DFT results

DFT-PBEsol gives GaInSb2 (No. 1) (Cm site ordering, fraction of unlike pairs = 58%) an atomic volume of 31.6 Å^3/atom. optB88-vdW predicts that GaNi2La2As (No. 44) has an atomic volume of 21.2 Å^3/atom. DFT (LDA) gives Cd3Zn3S5Se (Cm) an atomic volume of 21.9 Å^3/atom. DFT (r2SCAN) predicts that Hf3CaBa2O9 (No. 164) has an atomic volume of 14.3 Å^3/atom. DFT (LDA) predicts that ZnTe (Cmcm) has an atomic volume of 22.5 Å^3/atom. Experimentally, ZnTe (F-43m) has a volume of 28.22 Å³/atom (diffraction). rigid-ion Morse (force field) predicts that Ba3ZrTi2O9 (P4/mmm) (-0.5% biaxial strain in the (001) plane) has an atomic volume of 13.5 Å^3/atom. PET-MAD-S 1.6+D3(BJ) (machine-learned potential) gives MoW3Se8 (No. 44) an atomic volume of 20.8 Å^3/atom. DFT-PBE gives Ni7FeMn6 (No. 123) an atomic volume of 12.3 Å^3/atom. DFT (r2SCAN) predicts that NbW2TiSi4 (No. 25) has an atomic volume of 14.9 Å^3/atom. vdW-DF-C09 predicts that SnTiS4 (No. 119) has an atomic volume of 23.6 Å^3/atom. DFT-PBE gives CaMnN2 (P63/mmc) (+0.5% biaxial strain in the (11-20) plane) an atomic volume of 11.0 Å^3/atom. r2SCAN+D3(BJ) predicts that TaPI (No. 156) has an atomic volume of 23.4 Å^3/atom. DFT (r2SCAN) gives PbHg2SeTe2 (Imm2) an atomic volume of 37.1 Å^3/atom. DFT-PBE predicts that TiSi2 (No. 225) has an atomic volume of 17.6 Å^3/atom. When TiSi2 (Fddd) is measured, the volume is 14.14 Å³/atom (diffraction). DFT-PBE predicts that cubic perovskite SnMgO3 has an atomic volume of 12.9 Å^3/atom. DFT-PBEsol predicts that 2H-NbLiS2 has an atomic volume of 15.4 Å^3/atom. When NbLiS2 (P63/mmc) is measured, the volume is 15.49 Å³/atom (diffraction).